Simulation summary

As measured, YbBr2 (Pnnm) has a volume of 33.46 Å³/atom (diffraction).
Task: estimate the DFT-HSE06 result for ytterbium dibromide (space group Pnnm).
Answer: cell volume per atom 33 A^3/atom

Q: What does DFT-PBEsol give for the (100) surface of Hf4Ru3Ir (space group I4/mmm) (4.6 Å film)?
A: The γ_surf is 2.2 J m-2.

Measurements on UOSe (P4/nmm) find a = 3.908 Å (PbFCl type).
Q: What does DFT-PBEsol give for uranium oxide selenide (space group P4/nmm)?
A: The unit cell dimension a is 3.812 angstrom and the c lattice constant is 6.955 angstrom.

Q: What does DFT-r2SCAN give for NiRu2Sc3 (space group P4/mmm)?
A: The near-Fermi-level density of states (DOS, window half-width ≈ 0.4 eV) is 0.508 states/eV per atom.

Task: estimate the DFT-PBEsol result for IrPb4 (space group P4/nbm).
Answer: optical reflectivity at a wavelength of 589 nm 64.44 %, n at 589 nm 2.993, k (589 nm) 4.210, n at 193 nm 0.681 and k (193 nm) 2.136

Q: What does DFT-PBEsol give for a (11-20)-oriented slab of Hg2La (roughly 8 Å in thickness, outermost Hg sites occupied by Cu)?
A: The near-Fermi-level density of states (DOS, window half-width ≈ 0.2 eV) is 0.991 states/eV per atom.

Q: What does DFT-r2SCAN give for Cu2HgS2Se2Sn (space group Fmm2)?
A: The unit cell dimension a is 8.089 angstrom, the unit-cell parameter b is 8.099 angstrom and the c lattice constant is 11.22 angstrom.

Q: What does r2SCAN+rVV10 give for magnesium incorporated on the cobalt sublattice (MgCo) (site 1 of 2) in Ca3Co2O6 (space group R-3c) (1/8 substitution)?
A: The cell spin magnetic moment is 13 Bohr magnetons and the largest atomic spin magnetic moment is 2.945 Bohr magnetons.

Q: What does MS2 give for tin incorporated on the antimony sublattice (SnSb) (site 1 of 2) in BiSb5Sc8 (space group I-4) (1/10 substitution)?
A: The near-Fermi-level density of states (DOS, window half-width ≈ 0.4 eV) is 0.928 states/eV per atom.

Q: What does HLE17 give for Ag2SrTe2 (space group I4/mmm)?
A: The orientationally averaged effective hole mass (harmonic average) is 0.506 mₑ.

Q: What does DFT-PBEsol give for boron incorporated on the carbon sublattice (BC) (site 2 of 2) in C4NTi5 (space group R-3m) (1/16 substitution)?
A: The energy of substitution is 1.1 eV.

Task: estimate the DFT-r2SCAN result for a neutral vacancy on the zirconium sublattice (VZr) (site 1 of 2) in HfN4TaZr2 (space group P3m1) (calculated in a cell of 32 atoms).
Answer: average outward relaxation of the first-neighbor shell around the defect 0.067 angstrom and largest atomic shift in the host crystal 0.078 angstrom

Task: estimate the DFT-PBEsol result for AlCuNSr (space group P4/nmm).
Answer: cell volume per atom 17 A^3/atom

Q: What does SOGGA give for CoFe2Ni5 (space group Pbam)?
A: The near-Fermi-level density of states (DOS, window half-width ≈ 0.4 eV) is 0.827 states/eV per atom, the spin polarization P close to the Fermi level is -54.78 % and the largest atomic spin magnetic moment is 2.805 Bohr magnetons.

Q: What does DFT-HSE06 give for indium incorporated on the magnesium sublattice (InMg) (4-fold site) in Mg9Si5 (space group P63/m) (1/18 substitution)?
A: The energy of substitution is 0.9 eV.

Q: What does optB88-vdW give for the (11-20) GaHf4InN2 surface (space group P-6m2) (4.8-Å-thick slab)?
A: The near-Fermi-level density of states (DOS, window half-width ≈ 0.2 eV) is 0.594 states/eV per atom.